Calculated properties

Sn4CSi3 (Amm2) by DFT (r2SCAN) → lattice constant a 4.070 Å, lattice constant b 8.228 Å, lattice constant c 11.60 Å, density 4.882 g/cm³, mean distance to the nearest neighbour 2.322 Å, shortest distance from C to its first shell of neighbours 2.247 Å
6R-TaSe2 (R3m, #160) by r2SCAN+D3(BJ) → lattice constant a 3.466 Å, lattice constant c 37.86 Å, density 8.569 g/cm³, mean distance to the nearest neighbour 2.589 Å, shortest distance from Se to its first shell of neighbours 2.586 Å, longest distance from Se to its first shell of neighbours 2.595 Å [expt.: a = 3.456 Å (6R); TaSe2 (α): density = 8.6 g/cm³]
C3ClN (P21/m), at 3 GPa by HSE06+D3 → lattice constant a 4.736 Å, lattice constant b 5.633 Å, lattice constant c 5.786 Å, density 1.865 g/cm³, mean distance to the nearest neighbour 1.264 Å
CaAgSe2 (P4/mmm, #123) by DFT (r2SCAN) → lattice constant a 4.053 Å, lattice constant c 5.742 Å, density 5.384 g/cm³, mean distance to the nearest neighbour 2.866 Å
Pb3HgTe4 (P1, #1) by DFT (r2SCAN) → lattice constant a 7.999 Å, lattice constant b 9.090 Å, lattice constant c 9.192 Å, density 7.952 g/cm³, mean distance to the nearest neighbour 2.990 Å
Ti2Zr2O (P4/mmm, #123), -1.6% biaxial strain in the (110) plane by DFT (r2SCAN) → lattice constant a 4.518 Å, lattice constant c 4.016 Å, density 5.962 g/cm³, mean distance to the nearest neighbour 2.311 Å, shortest distance from Zr to its first shell of neighbours 2.259 Å, longest distance from Zr to its first shell of neighbours 2.259 Å
ZrSnS2Se2 (P3m1, #156), -2.4% biaxial strain in the (0001) plane by r2SCAN+D3(BJ) → lattice constant a 3.645 Å, lattice constant c 12.24 Å, density 5.092 g/cm³, mean distance to the nearest neighbour 2.594 Å, shortest distance from S to its first shell of neighbours 2.545 Å, longest distance from S to its first shell of neighbours 2.570 Å
Au2CdSiS3Te (Cm, #8) by hybrid DFT (HSE06) → lattice constant a 8.436 Å, lattice constant b 7.963 Å, lattice constant c 7.132 Å, density 6.465 g/cm³, mean distance to the nearest neighbour 2.301 Å, β of the conventional cell 125.6 °
Ca3Cu2O5 (Immm, #71), -1% biaxial strain in the (010) plane by DFT (r2SCAN) → lattice constant a 3.189 Å, lattice constant b 3.832 Å, lattice constant c 19.66 Å, density 4.526 g/cm³, mean distance to the nearest neighbour 2.049 Å, shortest distance from O to its first shell of neighbours 1.915 Å
ScCr4C4 (I4/m, #87) by DFT (r2SCAN) → lattice constant a 7.757 Å, lattice constant c 3.069 Å, density 5.413 g/cm³, mean distance to the nearest neighbour 1.958 Å, shortest distance from Cr to its first shell of neighbours 1.889 Å, longest distance from Cr to its first shell of neighbours 1.950 Å
C8H7ClO2Ru (P-1, #2), at 4 GPa by HSE06+D3 → lattice constant a 6.173 Å, lattice constant b 7.165 Å, lattice constant c 8.896 Å, density 2.461 g/cm³, mean distance to the nearest neighbour 1.220 Å, shortest distance from C to its first shell of neighbours 1.072 Å
orthorhombic BeSiN2 (Pna21, #33), -1.6% uniaxial strain along [010] by DFT (PBEsol) → lattice constant a 4.994 Å, lattice constant b 5.652 Å, lattice constant c 4.684 Å, density 3.271 g/cm³, mean distance to the nearest neighbour 1.740 Å, shortest distance from N to its first shell of neighbours 1.739 Å [expt.: BeSiN2 (Pna21): a = 2.869, c = 4.668 Å (mean value; basic cell, superstructure ignored, on the paper's own axes); unstrained BeSiN2 (Pna21): density = 3.24 g/cm³ (298 K, X-ray)]
NbGe2 (I4/mmm), -0.75% biaxial strain in the (001) plane by DFT (r2SCAN) → lattice constant a 3.362 Å, lattice constant c 8.534 Å, density 8.203 g/cm³, mean distance to the nearest neighbour 2.759 Å, shortest distance from Ge to its first shell of neighbours 2.759 Å, longest distance from Ge to its first shell of neighbours 2.867 Å [expt.: unstrained NbGe2 (CrSi2 type, P6222): density = 8.295 g/cm³ (X-ray density)]
Pd7Ge (Fm-3m, #225) by DFT (r2SCAN) → lattice constant a 7.809 Å, density 11.40 g/cm³, mean distance to the nearest neighbour 2.761 Å
Pb4S3Te (C2/m), -0.75% uniaxial strain along [100] by hybrid DFT (HSE06) → lattice constant a 14.23 Å, lattice constant b 4.323 Å, lattice constant c 7.477 Å, density 7.713 g/cm³, mean distance to the nearest neighbour 3.013 Å, shortest distance from Te to its first shell of neighbours 3.157 Å
CHN (I4mm, #107), at 4 GPa by HSE06+D3 → lattice constant a 3.860 Å, lattice constant c 4.142 Å, density 1.455 g/cm³, mean distance to the nearest neighbour 1.104 Å
MgGeTe2 (P4/mmm, #123) by DFT (r2SCAN) → lattice constant a 4.223 Å, lattice constant c 5.926 Å, density 5.533 g/cm³, mean distance to the nearest neighbour 2.963 Å
Mo2Cr3C2 (C2/m, #12) by DFT (r2SCAN) → lattice constant a 8.458 Å, lattice constant b 2.862 Å, lattice constant c 6.625 Å, density 8.455 g/cm³, mean distance to the nearest neighbour 2.096 Å, β of the conventional cell 114.4 °
Fe3Sn2 (R-3m), -1.5% biaxial strain in the (0001) plane by DFT (PBEsol) → lattice constant a 5.169 Å, lattice constant c 19.60 Å, density 8.894 g/cm³, mean distance to the nearest neighbour 2.552 Å, shortest distance from Fe to its first shell of neighbours 2.497 Å, longest distance from Fe to its first shell of neighbours 2.730 Å [expt.: unstrained Fe3Sn2 (rhombohedral, R-3m): a = 5.344, c = 19.845 Å]
Au2GaSn2 (Cmc21, #36), +1.2% uniaxial strain along [010] by DFT (r2SCAN) → lattice constant a 4.281 Å, lattice constant b 13.18 Å, lattice constant c 8.562 Å, density 9.641 g/cm³, mean distance to the nearest neighbour 2.685 Å, shortest distance from Ga to its first shell of neighbours 2.628 Å
C14H24N2NiO15P4 (C2/c) by rVV10 → lattice constant a 18.84 Å, lattice constant b 17.62 Å, lattice constant c 7.242 Å, density 1.894 g/cm³, mean distance to the nearest neighbour 1.182 Å, β of the conventional cell 110.3 °
C6H2B2Cl2O4 (P-1, #2), at 2 GPa by HSE06+D3 → lattice constant a 4.235 Å, lattice constant b 6.597 Å, lattice constant c 7.277 Å, density 2.039 g/cm³, mean distance to the nearest neighbour 1.342 Å, shortest distance from C to its first shell of neighbours 1.076 Å [expt.: C6H2B2Cl2O4 (P-1): a = 4.411, b = 6.761, c = 7.515 Å (100 K, diffraction, on the paper's own axes)]
Nb4P5 (I4/m, #87), -1% biaxial strain in the (001) plane by DFT (r2SCAN) → lattice constant a 7.788 Å, lattice constant c 4.994 Å, density 5.772 g/cm³, mean distance to the nearest neighbour 2.473 Å, shortest distance from Nb to its first shell of neighbours 2.467 Å, longest distance from Nb to its first shell of neighbours 2.577 Å
TiIr2B4 (Immm, #71) by DFT (PBEsol) → lattice constant a 3.157 Å, lattice constant b 3.282 Å, lattice constant c 12.66 Å, density 12.04 g/cm³, mean distance to the nearest neighbour 2.001 Å